Simulation summary

| Formula | Space group | Case | measured | Functional | Remark | Result |
|---|---|---|---|---|---|---|
| CdSiN2 | I-42d | - | - | DFT (LDA) | - | average volume per atom 11.5 Å³ per atom |
| Ca4Bi6O13 | Amm2 | - | - | MACE-MPA-0+D3(BJ) (machine-learned potential) | - | formation energy per atom -2.09 eV per atom |
| TaZr3C2N2 | R-3m | biaxial ε∥ = -1.5%, (0001) plane | - | hybrid DFT (HSE06) | - | calculated band gap 0.00 eV |
| Ba4N2FBr | R-3m | - | - | PBEsol0 | - | min. optical phonon freq. at Γ (imag. as negative) 27.74 1/cm |
| TlNa2KBr2Cl2 | P2/m | - | - | HSE03 | - | GH 9.35 GPa; Hill-averaged Young's modulus 24.05 GPa; Γ-point frequency of the computational cell's topmost phonon branch 176.3 1/cm; mixing energy relative to KNa2TlCl4 and KNa2TlBr4 in the P2/m structure 10.50 meV atom⁻¹; Poisson's ratio νH in the Hill approximation 0.286; polycrystalline longitudinal elastic wave velocity vl 2.945 km s⁻¹ |
| zinc-blende cadmium sulfide | F-43m | +1% uniaxial strain parallel to [001] | CdS (F-43m): highest zone-centre phonon = 246 cm⁻¹ (film, 4.1 nm, 100 K, in situ resonant Raman) | DFT-PBEsol | without LO-TO splitting | maximum zone-center phonon frequency (no LO-TO splitting) 234 1/cm |
| Ba5CaSi2O2 | Imm2 | - | - | PBEsol+D3(BJ) | doubtful: it includes the strain energy of another functional's geometry | mixing energy relative to Ca3SiO and Ba3SiO in the Imma structure 34.51 meV atom⁻¹ |
| NaLuTe2 | R-3m | - | - | WC | - | calculated band gap 1.16 eV |